Task: estimate the DFT-r2SCAN result for Ti8CN7 (Cmmm).
Answer: lattice constant a 6.010 Å, lattice constant b 12.03 Å, lattice constant c 4.250 Å, density 5.330 g/cm³, mean distance to the nearest neighbour 2.117 Å and shortest distance from C to its first shell of neighbours 2.107 Å

Q: What does DFT-r2SCAN give for HfTi2VO8 (Cm)?
A: The formation energy is -3.29 eV per atom.

Q: What does DFT (LDA) give for α-Sn?
A: The Poisson's ratio (Hill average) is 0.276, the Vickers hardness (empirical estimate) is 3.647 GPa, the longitudinal speed of sound in a polycrystal is 3.687 km/s, the transverse speed of sound in a polycrystal is 2.052 km/s and the elastic Debye temperature is 209.3 K.
As measured, it has a Debye temperature of 210 K (gray). As measured, Sn (beta (white tin), I41/amd) has a Poisson's ratio of 0.33. As measured, Sn (body-centred tetragonal, I41/amd) has a Vickers hardness of 5.2 kgf/mm², or 0.051 GPa. As measured, Sn (phase not stated) has a longitudinal speed of sound of 3.32 km/s (plate (bulk) velocity). As measured, Sn (β-Sn (white), I41/amd) has a transverse speed of sound of 1650 m/s (293 K).

Task: estimate the DFT-PBE result for alpha′-Ag3In.
Answer: calculated band gap 0.00 eV

Task: estimate the PBE+D3(BJ) result for TaMoS4 (P-6m2).
Answer: density 6.214 g/cm³, mean distance to the nearest neighbour 2.434 Å, lattice constant a 3.228 Å, lattice constant c 12.00 Å and mean distance from the Mo site to its 6 nearest neighbours 2.416 Å

Q: What does GW (G₀W₀@PBE) give for wurtzite GaP ([0001] axis strained uniaxially by -2.4%)?
A: The calculated band gap is 1.75 eV.
Experiment gives GaP (P63mc) a band gap of 2.19 eV (nanostructure, film, 10 K, photoluminescence excitation).

Task: estimate the DFT-PBE result for Pb3ZrTi2O9 (P-3m1).
Answer: elastic constant C13 60.45 GPa, elastic constant C33 195.3 GPa and elastic constant C44 68.06 GPa

Q: What does DFT-PBEsol give for Nb5C2N3 (R-3m) (under 8 GPa pressure)?
A: The volume is 10.5 Å³ per atom.

Task: estimate the DFT-PBEsol result for InNiPdSn (P3m1).
Answer: density 8.457 g/cm³, mean distance to the nearest neighbour 2.565 Å, lattice constant a 3.746 Å, lattice constant c 6.442 Å and mean distance from the In site to its 12 nearest neighbours 3.220 Å

Q: What does DFT-PBE give for CaBaHf2O6 (P4/mmm)?
A: The shear modulus (Hill average) is 91.29 GPa, the Young's modulus (Hill average) is 230.5 GPa, the elastic constant C11 is 328.4 GPa, the elastic constant C12 is 82.95 GPa and the elastic constant C13 is 75.57 GPa.

Task: estimate the DFT-PBE result for In2ScGaO6 (R3) (-1.6% uniaxial strain along [11-20]).
Answer: energy relative to the unstrained cell 1.999 meV/atom and uniaxial stress, positive in tension -3.140 GPa

Task: estimate the DFT (LDA) result for ZrNbS3Te (P3m1) (using the ZrReS3Te cell parameters).
Answer: calculated band gap 0.00 eV